{"compound": "Hf2SiGeO8", "space_group": "P-1", "method": "SevenNet-0 (machine-learned potential)", "arithmetic mean of the Voigt and Reuss shear moduli [GPa]": 105.7, "aggregate Young's modulus Y (VRH) [GPa]": 271.5, "ω_max(Γ) of the simulation cell [cm⁻¹]": 791.4, "excess enthalpy over a mechanical mixture of C2/m Si3GeO8 and C2/m Hf3GeO8 [meV per atom]": 61.87, "isotropic Poisson ratio (VRH)": 0.285, "longitudinal sound speed in the polycrystalline material [km/s]": 6.799}
{"compound": "WGeSi", "space_group": "I4mm", "method": "PET-OMat-S (machine-learned potential)", "arithmetic mean of the Voigt and Reuss shear moduli [GPa]": 138.9, "aggregate Young's modulus Y (VRH) [GPa]": 334.7, "elastic tensor component C11 [GPa]": 326.0, "elastic tensor component C12 [GPa]": 137.5, "elastic tensor component C13 [GPa]": 91.78, "elastic tensor component C33 [GPa]": 410.2}
{"compound": "Fe2SbAsS2", "space_group": "P21", "method": "PET-OMat-S (machine-learned potential)", "arithmetic mean of the Voigt and Reuss shear moduli [GPa]": 95.54, "aggregate Young's modulus Y (VRH) [GPa]": 237.2, "ω_max(Γ) of the simulation cell [cm⁻¹]": 453.8, "excess enthalpy over a mechanical mixture of P21/c FeSbS and P21/c FeAsS [meV per atom]": 23.10, "isotropic Poisson ratio (VRH)": 0.241, "longitudinal sound speed in the polycrystalline material [km/s]": 6.509}
{"compound": "In3Ga2AlAsN5", "space_group": "P3m1", "method": "PET-MAD-S 1.6 (machine-learned potential)", "arithmetic mean of the Voigt and Reuss shear moduli [GPa]": 54.37, "aggregate Young's modulus Y (VRH) [GPa]": 143.3, "elastic tensor component C11 [GPa]": 204.7, "elastic tensor component C12 [GPa]": 95.11, "elastic tensor component C13 [GPa]": 80.69, "elastic tensor component C33 [GPa]": 265.1}
{"compound": "CdInAlO4", "space_group": "R3m", "method": "SevenNet-0+D3(BJ) (machine-learned potential)", "arithmetic mean of the Voigt and Reuss shear moduli [GPa]": 31.61, "aggregate Young's modulus Y (VRH) [GPa]": 88.77, "elastic tensor component C11 [GPa]": 198.0, "elastic tensor component C12 [GPa]": 117.2, "elastic tensor component C13 [GPa]": 127.4, "elastic tensor component C33 [GPa]": 263.0}
{"compound": "AlSb", "space_group": "F-43m", "method": "PBE", "arithmetic mean of the Voigt and Reuss shear moduli [GPa]": 29.78, "aggregate Young's modulus Y (VRH) [GPa]": 74.42, "elastic tensor component C11 [GPa]": 77.87, "elastic tensor component C12 [GPa]": 35.38, "elastic tensor component C44 [GPa]": 37.33, "isotropic Poisson ratio (VRH)": 0.250, "measured": "shear modulus = 31.9 GPa, Young's modulus = 79.4 GPa (zincblende, isotropic polycrystal average), C11 = 87.7 GPa (single crystal, 300 K), C12 = 44.3 GPa (300 K), C44 = 41.55 GPa (sphalerite, 300 K, ultrasonic wave propagation), Poisson's ratio = 0.268 (isotropic average of measured elastic constants)"}
{"compound": "Mg3HgGe2Se8", "space_group": "C2", "method": "PET-OMat-S (machine-learned potential)", "arithmetic mean of the Voigt and Reuss shear moduli [GPa]": 15.14, "aggregate Young's modulus Y (VRH) [GPa]": 38.57, "ω_max(Γ) of the simulation cell [cm⁻¹]": 290.2, "excess enthalpy over a mechanical mixture of I-4 Hg2GeSe4 and I-4 Mg2GeSe4 [meV per atom]": -0.211, "isotropic Poisson ratio (VRH)": 0.274, "longitudinal sound speed in the polycrystalline material [km/s]": 3.263}
{"compound": "Y4InCu3", "space_group": "Im-3m", "method": "SevenNet-l3i5 (machine-learned potential)", "arithmetic mean of the Voigt and Reuss shear moduli [GPa]": 24.75, "aggregate Young's modulus Y (VRH) [GPa]": 66.17, "ω_max(Γ) of the simulation cell [cm⁻¹]": 188.9, "excess enthalpy over a mechanical mixture of Pm-3m YCu and Pm-3m YIn [meV per atom]": 38.36, "isotropic Poisson ratio (VRH)": 0.337, "longitudinal sound speed in the polycrystalline material [km/s]": 4.097}
{"compound": "W2MoCrN4", "space_group": "P-3m1", "method": "PET-OMAD-S (machine-learned potential)", "arithmetic mean of the Voigt and Reuss shear moduli [GPa]": 209.9, "aggregate Young's modulus Y (VRH) [GPa]": 526.3, "elastic tensor component C11 [GPa]": 590.9, "elastic tensor component C12 [GPa]": 218.9, "elastic tensor component C13 [GPa]": 221.3, "elastic tensor component C33 [GPa]": 710.2}
{"compound": "InAlO3", "space_group": "C2/m", "method": "MACE-MPA-0 (machine-learned potential)", "arithmetic mean of the Voigt and Reuss shear moduli [GPa]": 64.92, "aggregate Young's modulus Y (VRH) [GPa]": 168.9, "isotropic Poisson ratio (VRH)": 0.301, "longitudinal sound speed in the polycrystalline material [km/s]": 6.639, "speed of sound (shear waves, polycrystal) [km/s]": 3.542, "θD^el [K]": 512.0}
{"compound": "GaB3P4", "space_group": "P-43m", "method": "PBEsol", "arithmetic mean of the Voigt and Reuss shear moduli [GPa]": 112.5, "aggregate Young's modulus Y (VRH) [GPa]": 265.9, "ω_max(Γ) of the simulation cell [cm⁻¹]": 710.3, "excess enthalpy over a mechanical mixture of F-43m BP and F-43m GaP [meV per atom]": 208.1, "isotropic Poisson ratio (VRH)": 0.182, "empirically estimated Vickers hardness [GPa]": 16.99}
{"compound": "TiWTe8", "space_group": "P422", "method": "PBEsol", "remark": "doubtful", "arithmetic mean of the Voigt and Reuss shear moduli [GPa]": 21.84, "aggregate Young's modulus Y (VRH) [GPa]": 55.62, "elastic tensor component C11 [GPa]": 94.41, "elastic tensor component C12 [GPa]": 22.14, "elastic tensor component C13 [GPa]": 10.66, "elastic tensor component C33 [GPa]": 93.24}
{"compound": "α-lithium metaaluminate", "method": "r2SCAN+D3(BJ)-ATM", "arithmetic mean of the Voigt and Reuss shear moduli [GPa]": 119.5, "aggregate Young's modulus Y (VRH) [GPa]": 287.2, "elastic tensor component C11 [GPa]": 450.1, "elastic tensor component C12 [GPa]": 94.21, "elastic tensor component C13 [GPa]": 31.81, "elastic tensor component C33 [GPa]": 281.0}
{"compound": "BaSrZrTiO6", "space_group": "F-43m", "method": "PBE+U", "arithmetic mean of the Voigt and Reuss shear moduli [GPa]": 95.14, "aggregate Young's modulus Y (VRH) [GPa]": 237.8, "ω_max(Γ) of the simulation cell [cm⁻¹]": 780.7, "isotropic Poisson ratio (VRH)": 0.250, "longitudinal sound speed in the polycrystalline material [km/s]": 7.151, "speed of sound (shear waves, polycrystal) [km/s]": 4.130}
{"compound": "Cd6Te2S3Se", "space_group": "Cm", "method": "Stillinger-Weber (force field)", "arithmetic mean of the Voigt and Reuss shear moduli [GPa]": 29.65, "aggregate Young's modulus Y (VRH) [GPa]": 74.80, "ω_max(Γ) of the simulation cell [cm⁻¹]": 362.4, "excess enthalpy over a mechanical mixture of Cm Cd6S5Se and Cm Cd6Te5Se [meV per atom]": 23.12}
{"compound": "CsRbNaScF6", "space_group": "F-43m", "method": "SevenNet-l3i5+D3(BJ) (machine-learned potential)", "arithmetic mean of the Voigt and Reuss shear moduli [GPa]": 21.84, "aggregate Young's modulus Y (VRH) [GPa]": 55.04, "ω_max(Γ) of the simulation cell [cm⁻¹]": 481.8, "excess enthalpy over a mechanical mixture of Fm-3m Rb2NaScF6 and Fm-3m Cs2NaScF6 [meV per atom]": 2.933}
{"compound": "BiAsSb6Se12", "space_group": "Pm", "method": "MACE-MPA-0+D3(BJ) (machine-learned potential)", "arithmetic mean of the Voigt and Reuss shear moduli [GPa]": 16.37, "aggregate Young's modulus Y (VRH) [GPa]": 42.65, "ω_max(Γ) of the simulation cell [cm⁻¹]": 213.1, "excess enthalpy over a mechanical mixture of R3m BiSb3Se6 and R3m AsSb3Se6 [meV per atom]": -0.201}
{"compound": "Na4SiGeSO5", "space_group": "Cm", "method": "SevenNet-l3i5 (machine-learned potential)", "arithmetic mean of the Voigt and Reuss shear moduli [GPa]": 21.50, "aggregate Young's modulus Y (VRH) [GPa]": 55.88, "ω_max(Γ) of the simulation cell [cm⁻¹]": 1015, "excess enthalpy over a mechanical mixture of Cm Na4SiGeO6 and Cm Na4SiGeS6 [meV per atom]": 71.56, "isotropic Poisson ratio (VRH)": 0.299, "longitudinal sound speed in the polycrystalline material [km/s]": 5.297}
{"compound": "Ti3Al8", "space_group": "C2/m", "method": "PET-OMat-S (machine-learned potential)", "arithmetic mean of the Voigt and Reuss shear moduli [GPa]": 65.87, "aggregate Young's modulus Y (VRH) [GPa]": 162.9, "ω_max(Γ) of the simulation cell [cm⁻¹]": 336.3}
{"compound": "FeAg3", "space_group": "Pm-3m", "method": "EAM (force field)", "remark": "not the ground state", "arithmetic mean of the Voigt and Reuss shear moduli [GPa]": 46.62, "aggregate Young's modulus Y (VRH) [GPa]": 125.1, "ω_max(Γ) of the simulation cell [cm⁻¹]": 204.7, "ΔE_mix vs. Fm-3m Ag and Fm-3m Fe [meV per atom]": -14.67, "isotropic Poisson ratio (VRH)": 0.342, "longitudinal sound speed in the polycrystalline material [km/s]": 4.438}
{"compound": "MgCdZn2O4", "space_group": "Amm2", "method": "MACE-MPA-0 (machine-learned potential)", "arithmetic mean of the Voigt and Reuss shear moduli [GPa]": 26.77, "aggregate Young's modulus Y (VRH) [GPa]": 73.51, "ω_max(Γ) of the simulation cell [cm⁻¹]": 548.8, "excess enthalpy over a mechanical mixture of Cmmm MgZnO2 and Cmmm CdZnO2 [meV per atom]": 16.45}
{"compound": "Zr3GeO8", "space_group": "P2/m", "method": "rigid-ion Morse (force field)", "arithmetic mean of the Voigt and Reuss shear moduli [GPa]": 119.5, "aggregate Young's modulus Y (VRH) [GPa]": 312.0, "ω_max(Γ) of the simulation cell [cm⁻¹]": 944.1}
{"compound": "Mg2CdZnO4", "space_group": "P4/mmm", "method": "PBEsol", "arithmetic mean of the Voigt and Reuss shear moduli [GPa]": 79.48, "aggregate Young's modulus Y (VRH) [GPa]": 204.3, "elastic tensor component C11 [GPa]": 248.4, "elastic tensor component C12 [GPa]": 115.3, "elastic tensor component C13 [GPa]": 112.4, "elastic tensor component C33 [GPa]": 250.8}
{"compound": "YLuSi2O7", "space_group": "C2", "method": "MACE-MPA-0 (machine-learned potential)", "arithmetic mean of the Voigt and Reuss shear moduli [GPa]": 63.67, "aggregate Young's modulus Y (VRH) [GPa]": 166.1, "ω_max(Γ) of the simulation cell [cm⁻¹]": 1039, "excess enthalpy over a mechanical mixture of C2/m Lu2Si2O7 and C2/m Y2Si2O7 [meV per atom]": -0.733}